Simulation summary

crystal & symmetry & system & lab value & theory & remark & result \\
\hline
HgZn2S2Se & No. 8 & - & - & DFT-r2SCAN & - & K_0 67 GPa \\
RhAl5 & Amm2 & - & - & DFT (LDA) & - & calculated bandgap energy 0.0 eV \\
D022 niobium trialuminide & No. 139 & +1.5% isotropic strain within the (001) plane & - & MS2 & - & V/N 16 Å^3/atom \\
MgSnCd2O4 & No. 25 & -0.8% isotropic strain within the (001) plane & - & PBE0@PBE & - & calculated bandgap energy 2.1 eV \\
orthorhombic Cu3Ba2YO7 & - & - & volume = 13.25 Å³/atom (diffraction) & DFT-PBE & - & V/N 14 Å^3/atom \\
H12CuSnN2O6 & No. 2 & (100) in-plane biaxial strain of +3%, no out-of-plane cell relaxation & - & MS2 & doubtful & m_h* (harmonic average over directions) 3.317 mₑ \\
Ti2ZrBa3O9 & No. 38 & - & - & rigid-ion Morse (force field) & doubtful & V/N 14 Å^3/atom \\
NiPtCoFe & No. 47 & - & NiPtCoFe (alloy, Fm-3m): saturation moment per atom = 1.452 μB (50 K, isothermal magnetization) & DFT (LDA) & - & magnetic moment 1.4 μB/atom \\
Co2InNi & Cmmm & - & - & MACE-MPA-0 (machine-learned potential) & without LO-TO splitting & highest Γ-point phonon frequency 263 cm⁻¹ \\
Sn2CaSrO6 & No. 225 & - & - & DFT-PBEsol & - & ΔH_f -2.2 eV atom⁻¹ \\
Mn3La4O12 & No. 148 & - & - & DFT-r2SCAN & - & maximum atom-resolved spin moment 2.840 μB \\
Ca3WO6 & P21/c & +1.6% biaxial strain in the (001) plane & - & HSE06@PBE & - & calculated minimum direct energy gap 5.045 eV \\